Computed values

Formula; Space group; System; Theory; Remark; Result; experiment
In2AlSb3; I-4m2; -0.5% biaxial strain in the (001) plane; HSE06@PBE; -; theoretical minimum direct band gap 0.783 eV; -
trigonal Hf5MoC4; No. 164; -; DFT (PBE); doubtful: the k-mesh, or the interpolation on it, may be too coarse; electronic DOS in a window of about ±0.2 eV centered on the Fermi energy 0.381 states/eV per atom; -
hexagonal LaNi6Sn6; No. 191; -; DFT (PBE); -; atomic volume 17.6 Å3/atom; -
γ′-NbCo3; -; biaxial ε_∥ = -1%, (001) plane; DFT (PBEsol); -; theoretical band gap E_g 0.00 eV; -
tetragonal Mn3FeCo12; No. 123; -; DFT-LDA; -; magnetic moment per atom 0.47 μ_B/atom; -
orthorhombic titanium orthosilicate; No. 20; with the lattice vectors of GeSiO4; DFT (PBEsol); -; "mean NN distance 1.659 angstrom; average distance from the Ti site to its 4 nearest neighbors 1.804 angstrom"; -
rhombohedral Sc2CN; No. 166; -; PET-OMat-S (machine-learned potential); -; compression modulus 178 GPa; -
hexagonal ScB5N6; No. 187; -; rVV10; -; formation enthalpy -0.17 eV/atom; -
monoclinic RuPdNi2Ge4; No. 6; (001) in-plane biaxial strain of -2.25%, no out-of-plane cell relaxation; DFT (PBEsol); -; "mean NN distance 2.370 angstrom; distance from nickel to the closest atom in its first coordination shell 2.372 angstrom; longest Ni–X distance (X = first-shell neighbor) 2.569 angstrom"; -
tetragonal CdMnTe2; No. 123; -; r2SCAN meta-GGA; "not the ground state; doubtful: it includes the strain energy of another functional's geometry"; total-energy difference E − E_P-3m1 6.13 meV atom⁻¹; -
ScNbO4; P-4m2; -; MACE-MPA-0 (machine-learned potential); -; atomic volume 10.9 Å3/atom; -
trigonal HfSi3C4; No. 156; -; revPBE; -; theoretical minimum direct band gap 0.963 eV; -
monoclinic ordered Ge0.5Si0.5O2; No. 4; biaxial ε_∥ = +0.75%, (001) plane; mBJ; -; theoretical minimum direct band gap 6.391 eV; -
zincblende cadmium(II) telluride; No. 216; +1% [111] uniaxial strain, lateral dimensions fixed; DFT (PBE); -; "strain energy per atom 0.680 meV atom⁻¹; longitudinal stress in uniaxial tension (+) or compression (−) 0.581 GPa"; -
trigonal ZrSi7C8; No. 156; -; GFN1-xTB (tight binding); -; theoretical band gap E_g 0.60 eV; -
orthorhombic Ti3V2N5; No. 71; -1.5% [100] uniaxial strain, lateral dimensions fixed; r2SCAN meta-GGA; -; theoretical band gap E_g 0.00 eV; -
rhombohedral ordered PbHf0.5Ti0.5O3; No. 160; -; r2SCAN meta-GGA; doubtful; effective mass of electrons 1.29 m_e; -
orthorhombic Ca3ZrSn2O9; No. 65; -; r2SCAN meta-GGA; -; formation enthalpy -2.74 eV/atom; -
orthorhombic ordered W0.25Mo0.75S2; No. 44; biaxial ε_∥ = -2%, (010) plane; vdW-DF-C09; doubtful; effective mass of electrons 0.49 m_e; -
monoclinic SnSeO4; No. 15; -; DFT (PBEsol); -; average distance from the Sn site to its 4 nearest neighbors 2.558 angstrom; -
monoclinic Lu4AlNbO10; No. 9; (001) in-plane biaxial strain of +4.5%, no out-of-plane cell relaxation; DFT (PBE); -; theoretical minimum direct band gap 3.738 eV; -
V2CO2; -; 2D sheet; BLYP; doubtful; work function Φ 5.02 eV; -
orthorhombic GaAlNP; No. 25; biaxial ε_∥ = -1%, (001) plane; rSCAN; doubtful; electronic DOS in a window of about ±0.2 eV centered on the Fermi energy 0.025 states/eV per atom; -
rhombohedral TiRuO3; No. 161; +1% [0001] uniaxial strain; r2SCAN meta-GGA; -; atomic volume 10.3 Å3/atom; -
HfSnSe2S2; -; 2D sheet, +0.8% in-plane uniaxial strain perpendicular to the shortest lattice vector; DFT (PBE); -; in-plane transverse strain -0.175 %; -
tetragonal zirconium oxide; -; (001) in-plane biaxial strain of +3%, no out-of-plane cell relaxation; GW (G0W0 from PBEsol); -; theoretical minimum direct band gap 5.153 eV; ZrO2 (tetragonal, P42/nmc): smallest direct gap = 5.87 eV (film, nanostructure, 5 nm layers in Al2O3 nanolaminate, Al2O3 absorption subtracted, optical transmission and reflection)
triclinic LuAgV4O12; No. 2; biaxial ε_∥ = -1%, (001) plane; DFT (PBEsol); -; "unit cell dimension a 5.509 angstrom; lattice constant b 7.025 angstrom; cell length c 7.176 angstrom; ρ 4.340 g/cm³; mean NN distance 1.759 angstrom; distance from oxygen to the closest atom in its first coordination shell 1.617 angstrom"; -
gamma-indium(II) selenide; No. 160; -; PET-OMat-S+D3(BJ) (machine-learned potential); -; lowest q = 0 optical phonon frequency ν_opt (minus sign if imaginary) 38.65 cm^-1; -
trigonal lithium aluminum disulfide; No. 156; -; DFT (PBEsol); without LO-TO splitting; top zone-centre optical mode 562 cm^-1; -
tetragonal LiInCl2; No. 123; with the lattice vectors of LiAgCl2; DFT (PBEsol); -; "mean NN distance 2.782 angstrom; average distance from the In site to its 8 nearest neighbors 2.988 angstrom"; -
hexagonal InAlO3; No. 194; at a pressure of 3 GPa; PBE+D3; -; atomic volume 11.1 Å3/atom; -
rock-salt GeSe; Fm-3m; at 0.5 GPa; TPSS; -; atomic volume 21.6 Å3/atom; GeSe (Pnma) at ambient pressure: volume = 22.91 Å³/atom (diffraction)